Formula & Space group & Method & Vickers hardness H$_V$ from an empirical formula [GPa] & Longitudinal acoustic velocity (polycrystalline average) [km/s] & Polycrystalline shear wave velocity [km/s] & θ$_D$ from elastic constants [K] & experiment \\
\hline
zinc-blende gallium antimonide & F-43m, No. 216 & PBE+D3 & 4.571 & 4.056 & 2.374 & 253.4 & microindentation hardness = 469 kgf/mm², or 4.6 GPa (zinc blende, 20 g load, PMT-3 microhardness tester), longitudinal speed of sound = 4.26 km/s (298 K), transverse speed of sound = 2.52 km/s, Debye temperature = 265 K \\
zinc-blende InSb & F-43m & rev-vdW-DF2 & 2.633 & 3.353 & 1.802 & 180.5 & Vickers hardness = 2.2 GPa (sphalerite, 50 g load), longitudinal speed of sound = 3.59 km/s (293 K), transverse speed of sound = 1.91 km/s (293 K), Debye temperature = 202 K \\
diamond cubic silicon & - & spline MEAM (force field) & 6.939 & 8.242 & 4.442 & 543.6 & Knoop hardness = 1150 kgf/mm² (cubic, 298 K), longitudinal speed of sound = 9 km/s (anisotropic), transverse speed of sound = 5.34 km/s, Debye temperature = 647 K (calorimetric, low-temperature limit, T to 0 K) \\
zinc-blende gallium arsenide & F-43m, No. 216 & PET-OMat-S (machine-learned potential) & 5.781 & 4.672 & 2.756 & 316.0 & Knoop hardness = 7.35 GPa (Knoop microindentation), longitudinal speed of sound = 5150 m/s, transverse speed of sound = 3.35 km/s (300 K), Debye temperature = 360 K (300 K) \\
zinc-blende SnGe & - & GFN1-xTB (tight binding) & 3.378 & 4.107 & 1.996 & 219.1 & - \\